PBEsol+DMFT run on Gd2Mn2O7 (space group C2/m) finished: largest persistent d-electron local moment in the paramagnet = 2.792 μ_B, instantaneous d-shell moment (maximum over sites) = 3.083 μ_B
LDA (VWN) run on Si2BGe (space group C2/m) (remark: doubtful: a label or description may not fit the structure that was computed) finished: density of electronic states g(E) within roughly 0.2 eV on either side of the Fermi level = 0.436 states/eV per atom
MS1 run on fcc gold finished: density of electronic states g(E) within roughly 0.2 eV on either side of the Fermi level = 0.281 states/eV per atom, average band velocity magnitude at E_F = 13.50 10⁵ m/s
rVV10 run on GeCl4 (space group I-42m), at 6 GPa finished: cell volume per atom = 21.7 Å^3/atom; vs lab value: GeCl4 (P21/c) at ambient pressure: volume 29.76 Å³/atom (193 K, diffraction)
MACE-MPA-0 (machine-learned potential) run on GeLuPt3 (space group P4mm, tetragonal) (remark: without LO-TO splitting) finished: highest-frequency Γ mode without LO–TO splitting = 286 cm-1
PBEsol run on GaGe2Ru3 (space group P6/mmm, hexagonal) finished: ΔE_f = -0.06 eV/atom
SevenNet-l3i5 (machine-learned potential) run on Ni7W (space group Fm-3m, cubic), under uniaxial strain of +1.6% in the [111] direction finished: cell volume per atom = 11.3 Å^3/atom
PBEsol+DMFT run on FeZn5 (space group Cmmm, orthorhombic) finished: largest persistent d-electron local moment in the paramagnet = 1.471 μ_B, instantaneous d-shell moment (maximum over sites) = 2.007 μ_B, mass enhancement factor = 4.796
vdW-DF3-opt2 run on AgCrZr2 (space group P4/mmm, tetragonal), ε_biax = +1% in the (001) plane finished: density of electronic states g(E) within roughly 0.2 eV on either side of the Fermi level = 1.063 states/eV per atom, average band velocity magnitude at E_F = 2.930 10⁵ m/s
PET-OMat-S (machine-learned potential) run on Au3GaLa4 (space group Pmm2, orthorhombic) finished: ΔE_f = -0.76 eV/atom
SCAN run on CrB-type scandium monosilicide (space group Cmcm, orthorhombic), under 8 GPa finished: calculated energy band gap = 0.00 eV; vs lab value: ScSi (Cmcm) at ambient pressure: band gap 0 eV (metallic, no gap)
HSE06 run on Ba2O6SnTi (space group Fm-3m, cubic), under uniaxial strain of -4.5% in the [110] direction finished: cell volume per atom = 13.0 Å^3/atom